Computed values

[r2SCAN] Zr2Ru3In in P4/mmm: phonon-induced electrical resistivity parallel to the basal plane at 300 K = 9.007 μΩ·cm, 300 K lattice-scattering resistivity along c = 9.419 μΩ·cm, electron-phonon interaction constant lambda = 0.211, mean free path of electrons at 300 K = 18.86 nm
[r²SCANh] InO in I4/mmm, +2% biaxial strain in the (001) plane, other dimensions held: calculated minimum direct energy gap = 1.274 eV
[rMS-RPBEl] Pb2AlTaO6 in R-3: calculated minimum direct energy gap = 2.851 eV
[HSE06] GaB2P3 in P3m1, at 8 GPa: calculated minimum direct energy gap = 2.196 eV
[PBEsol] AlIn3AsBi3 in Pmm2: calculated band-gap energy = 0.00 eV
[PBEsol+D3(BJ)] Cs2SrMg2S4 in C2/m, -0.8% biaxial strain in the (001) plane: elastic strain energy = 0.785 meV atom⁻¹, mean in-plane stress (negative in compression) = -0.582 GPa
[PET-MAD-S 1.6 (machine-learned potential)] Ba4SSe3 in R-3m: atomic volume = 35.6 Å³ per atom
[HSE06] AlPO4 in P21, +1.2% biaxial strain in the (001) plane: unit-cell edge length a = 5.143 Å, cell parameter along the b axis = 8.551 Å, lattice constant c = 5.142 Å, density = 2.068 g cm⁻³, mean NN distance = 1.556 Å, min. Al–1NN distance = 1.727 Å [measured: unstrained AlPO4 (berlinite (trigonal), P3121): density = 2.62 g/cm³ (from lattice parameters)]
[PBEsol] Cs2TiI2Br4 in I4/mmm: atomic volume = 35.9 Å³ per atom
[r2SCAN] PtAg5 in Cmmm: softest optical mode frequency at q = 0 (negative if unstable) = 92.81 cm-1
[r²SCAN+D3(BJ)] MgCd2Te3 in P-3m1: mean density of states in a window of roughly ±0.2 eV centred on EF = 0.273 states/eV per atom
[HISS] MgInAl in Imma: calculated band-gap energy = 0.00 eV
[PBEsol] TiAl2Si in Cmcm: Debye temperature (elastic) = 555.1 K
[HSE06] Sc3AlO6 in P-3m1: calculated minimum direct energy gap = 5.064 eV
[PET-OMat-S (machine-learned potential)] LaCo2Al in R-3m: atomic volume = 18.8 Å³ per atom
[PET-MAD-S 1.6 (machine-learned potential)] In6PSb2As3 in C2: atomic volume = 29.9 Å³ per atom
[rVV10] Sr2AgSb in R-3m: atomic volume = 31.8 Å³ per atom
[r2SCAN] hexagonal delafossite YCuO2, +1.6% uniaxial strain along [0001] (remark: without LO-TO splitting): maximum zone-center phonon frequency (no LO-TO splitting) = 712 cm-1
[HSE06] Ca2Mg3Al in R-3m: mean density of states in a window of roughly ±0.2 eV centred on EF = 0.446 states/eV per atom
[r2SCAN] BaLaCu2Zn2 in P-3m1: atomic volume = 23.9 Å³ per atom
[HSE06] Ni2ZnGe in Fm-3m: calculated band-gap energy = 0.00 eV
[LDA] GeBiTe2Se in C2, +1% biaxial strain in the (001) plane (remark: without LO-TO splitting): maximum zone-center phonon frequency (no LO-TO splitting) = 294 cm-1
[PBEsol] monocalcium gallate in P21: atomic volume = 13.4 Å³ per atom [measured: CaGa2O4 (P21/c): volume = 13.29 Å³/atom (diffraction)]
[MS-B86bl] MgAl2O4 spinel in Fd-3m, -2.4% biaxial strain in the (111) plane, other dimensions held: elastic strain energy = 17.90 meV atom⁻¹, mean in-plane stress (negative in compression) = -12.51 GPa
[HLE17] magnesium germanium nitride in R3m: electron effective mass m* = 0.16 m₀
[TPSS] NbNiSn in F-43m: formation energy = -0.15 eV/atom
[HSE06] TiRhCu in C2/c, +3% biaxial strain in the (010) plane: calculated band-gap energy = 0.00 eV
[r2SCAN] NbIrNiZn in I-4m2 (remark: doubtful): intraband plasma frequency ωp (E ∥ c) = 1.354 eV
[r2SCAN] Ca2SnPtO6 in C2/m: longitudinal sound velocity vl (polycrystalline) = 6.208 km s⁻¹, transverse elastic wave velocity in the polycrystal = 3.393 km s⁻¹, Debye temperature (elastic) = 493.4 K
[HSE06] NaLi2P in R3m: atomic volume = 19.3 Å³ per atom
[AM05] ScTiCu4GeAl in P4/mmm: atomic volume = 13.7 Å³ per atom
[PBEsol] WNbCSn in P-3m1: formation energy = -0.17 eV/atom